Computed values

Formula  Symmetry  Case  Functional  V/N [Å³/atom]  lab value
In5N2As3  R3m  -  GGA-PBEsol  22.6  -
V2CN  P4/mmm  (110) biaxial strain, ε = -0.8%  PBE+D2  8.6  -
TiTaAlC  P-6m2  -  MACE-MPA-0 (machine-learned potential)  14.1  -
ZnTe  P63mc  -0.5% uniaxial strain along [0001]  Stillinger-Weber (force field)  28.3  unstrained ZnTe (F-43m): volume 28.22 Å³/atom (diffraction)